First-principles data

crystal, space group, case, functional, remark, result, lab value
ZnInGa2As3Te, Pmn21, (010) surface, r²SCAN+rVV10, -, χ (semilocal DFT) 4.24 eV; semi-local DFT ionization potential (IP) 4.92 eV, -
NaLi10Ca4NbSi4S20, No. 23, (100) face, r²SCAN+rVV10, from the mean of two faces 0.3 eV apart, χ (semilocal DFT) 4.75 eV; semi-local DFT ionization potential (IP) 6.59 eV, -
Ge2As2Te5, No. 164, (0001) face, r²SCAN+rVV10, -, χ (semilocal DFT) 4.38 eV; semi-local DFT ionization potential (IP) 4.61 eV, -
pyrochlore In2Ru2O7, -, (110) face, r²SCAN+rVV10, a learned potential puts a cut that couldn't be used 0.33 J/m² lower; the crystal distorts in a learned potential, χ (semilocal DFT) 5.09 eV; semi-local DFT ionization potential (IP) 5.32 eV, -
Cd6Zn(SH)S6Cl, No. 8, (010) face, r²SCAN+rVV10, -, χ (semilocal DFT) 4.26 eV; semi-local DFT ionization potential (IP) 6.05 eV, -
CsZn2AlTe4, No. 154, (0001) face, r²SCAN+rVV10, -, χ (semilocal DFT) 2.79 eV; semi-local DFT ionization potential (IP) 4.49 eV, -
In2P2Se3S5, Cm, (001) surface, r²SCAN+rVV10, -, χ (semilocal DFT) 4.60 eV; semi-local DFT ionization potential (IP) 6.13 eV, -
WSeS, C2/m, (001) surface, r²SCAN+rVV10, -, χ (semilocal DFT) 4.13 eV; semi-local DFT ionization potential (IP) 5.23 eV, -
GeNb2Mo2S8, No. 14, (001) face, r²SCAN+rVV10, -, χ (semilocal DFT) 3.89 eV; semi-local DFT ionization potential (IP) 4.76 eV, -
LiGe6(BF4)N6F6, No. 4, (001) face, r²SCAN+rVV10, from the mean of two faces 0.4 eV apart, χ (semilocal DFT) 5.82 eV; semi-local DFT ionization potential (IP) 9.33 eV, -
CuIn2Al2F15, R-3c, (10-110) surface, r²SCAN+rVV10, -, χ (semilocal DFT) 8.38 eV; semi-local DFT ionization potential (IP) 10.54 eV, -
ordered K0.5Na0.5AlTeS, No. 15, (001) face, r²SCAN+rVV10, -, χ (semilocal DFT) 2.52 eV; semi-local DFT ionization potential (IP) 5.47 eV, -
BaGe(BO3)2, No. 167, (01-18) face, r²SCAN+rVV10, -, χ (semilocal DFT) 2.00 eV; semi-local DFT ionization potential (IP) 6.99 eV, -
MnCrHfO7, No. 148, (0001) face, r²SCAN+U+rVV10, -, χ (semilocal DFT) 6.55 eV; semi-local DFT ionization potential (IP) 9.14 eV, -
CsRbLiGaAs2, Cmce, (010) surface, r²SCAN+rVV10, -, χ (semilocal DFT) 0.22 eV; semi-local DFT ionization potential (IP) 1.39 eV, -
LaAl2N3, No. 36, (100) face, r²SCAN, from the mean of two faces 2.1 eV apart; about 0.6 eV more on a face of like energy, χ (semilocal DFT) 1.68 eV; semi-local DFT ionization potential (IP) 3.85 eV, -
Zn3TeS2, No. 9, (010) face, r²SCAN+rVV10, -, χ (semilocal DFT) 3.73 eV; semi-local DFT ionization potential (IP) 5.80 eV, -
RbLaSi2Te2O12, No. 5, (101) face, r²SCAN+rVV10, -, χ (semilocal DFT) 4.28 eV; semi-local DFT ionization potential (IP) 7.57 eV, -
K7AsS2, No. 62, (001) face, r²SCAN+rVV10, from the mean of two faces 0.4 eV apart; about 0.5 eV less on a face of like energy, χ (semilocal DFT) 1.31 eV; semi-local DFT ionization potential (IP) 2.44 eV, -
Ge2As2S6ClF, No. 8, (010) face, r²SCAN+rVV10, -, χ (semilocal DFT) 3.63 eV; semi-local DFT ionization potential (IP) 5.96 eV, -
ordered Ba2Zr0.75Ti0.25Se0.5S3.5, No. 99, (100) face, r²SCAN+rVV10, about 0.9 eV less on a face of like energy; a learned potential puts a cut that couldn't be used 0.07 J/m² lower; the crystal distorts in a learned potential, χ (semilocal DFT) 5.11 eV; semi-local DFT ionization potential (IP) 5.60 eV, -
PbYIO6, No. 163, (10-12) face, r²SCAN+rVV10, about 0.5 eV less on a face of like energy; a learned potential puts a cut that couldn't be used 0.33 J/m² lower; the crystal distorts in a learned potential, χ (semilocal DFT) 4.23 eV; semi-local DFT ionization potential (IP) 6.55 eV, -
rock-salt manganese monotelluride, -, (100) face, r²SCAN+rVV10, about 0.5 eV more on a face of like energy; a learned potential puts a cut that couldn't be used 0.05 J/m² lower, χ (semilocal DFT) 3.78 eV; semi-local DFT ionization potential (IP) 4.33 eV, "MnTe (P63mc): ionisation energy = 5 eV (film, UPS work function plus XPS valence-band maximum)"
orthorhombic YF3, Pnma, (010) surface, r²SCAN+rVV10, -, χ (semilocal DFT) 0.95 eV; semi-local DFT ionization potential (IP) 9.67 eV, -
Mg2Ga4O2S5Cl2, No. 164, (0001) face, r²SCAN+rVV10, about 4.4 eV less on a face of like energy, χ (semilocal DFT) 7.86 eV, -
Gd2W4O15, No. 14, (011) face, r²SCAN+rVV10, about 1.2 eV more on a face of like energy, χ (semilocal DFT) 3.72 eV; semi-local DFT ionization potential (IP) 8.12 eV, -
CaHg2Cd2O4(OH)Cl, No. 12, (100) face, r²SCAN+rVV10, -, χ (semilocal DFT) 4.48 eV; semi-local DFT ionization potential (IP) 6.66 eV, -
CsNdTe2, No. 227, (100) face, r²SCAN+rVV10, 4f levels left out, χ (semilocal DFT) 3.15 eV; semi-local DFT ionization potential (IP) 4.42 eV, -
BaH2S4, P21, (100) surface, r²SCAN+rVV10, -, χ (semilocal DFT) 3.27 eV; semi-local DFT ionization potential (IP) 4.92 eV, -
beta-stannous sulfide, -, (010) face, r²SCAN+rVV10, the crystal distorts in a learned potential, χ (semilocal DFT) 3.87 eV; semi-local DFT ionization potential (IP) 3.95 eV, "SnS (Pnma): electron affinity = 3.65 eV (single crystal, 300 K, XPS and IPES), ionisation energy = 4.71 eV (single crystal, 300 K, XPS)"
Rb3Rh2I9, No. 160, (0001) face, r²SCAN+rVV10, -, χ (semilocal DFT) 4.50 eV; semi-local DFT ionization potential (IP) 5.61 eV, -
GeSi19C20, Pm, (010) surface, r²SCAN+rVV10, -, χ (semilocal DFT) 3.37 eV; semi-local DFT ionization potential (IP) 5.87 eV, -